How well do first-principles methods describe Au2S (Pn-3m)?

### Volume
| source | value | notes |
|---|---|---|
| HSEsol | 24.04 Å³/atom | calculated |
| PBEsol+D3 | 23.47 Å³/atom | calculated |
| rSCAN | 24.48 Å³/atom | calculated |
| HSE06 | 24.87 Å³/atom | calculated |
| HSE06+D3 | 23.92 Å³/atom | calculated |
| r²SCAN | 24.48 Å³/atom | calculated |
| PET-MAD-S 1.6 (machine-learned potential) | 24.81 Å³/atom | calculated |
| LAK | 25.58 Å³/atom | calculated |
| r²SCAN+rVV10 | 24.12 Å³/atom | calculated |
| PBE | 25.69 Å³/atom | calculated |
| optB88-vdW | 25.06 Å³/atom | calculated |
| rMS-RPBEl | 24.68 Å³/atom | calculated |
| PBEsol | 23.92 Å³/atom | calculated |
| MACE-MPA-0 (machine-learned potential) | 25.13 Å³/atom | calculated |
| lab | 21.09 Å³/atom | diffraction |

### Density
| source | value | notes |
|---|---|---|
| r²SCAN+rVV10 | 9.78 g/cm³ | calculated |
| HSEsol | 9.8 g/cm³ | calculated |
| HSE06+D3 | 9.86 g/cm³ | calculated |
| r²SCANh | 9.62 g/cm³ | calculated |
| r²SCAN | 9.62 g/cm³ | calculated |
| HSE06 | 9.482 g/cm³ | calculated |
| PBE | 9.377 g/cm³ | calculated |
| PBEsol | 9.858 g/cm³ | calculated |
| rev-vdW-DF2 | 9.55 g/cm³ | calculated |
| lab | 11 g/cm³ | cubic, 298 K |

### Bulk modulus
| source | value | notes |
|---|---|---|
| r²SCAN+rVV10 | 83 GPa | calculated |
| the RPA on the bulk modulus (on r²SCAN's orbitals) | 80 GPa | calculated |
| r²SCAN | 78 GPa | calculated |
| PBEsol | 81.77 GPa | calculated |
| PET-MAD-S 1.6 (machine-learned potential) | 69.4 GPa | calculated |
| lab | 18.6 GPa | cubic cuprite-type, powder, 300 K, diamond-anvil cell synchrotron XRD |

### Lattice constant a
| source | value | notes |
|---|---|---|
| PBEsol | 5.236 Å | calculated |
| HSE06 | 5.304 Å | calculated |
| r²SCAN | 5.276 Å | calculated |
| PBE | 5.325 Å | calculated |
| lab | 5.021 Å | diffraction |
| lab | 5.021 Å | diffraction |
| lab | 5.02 Å | Cu2O type, metastable compound |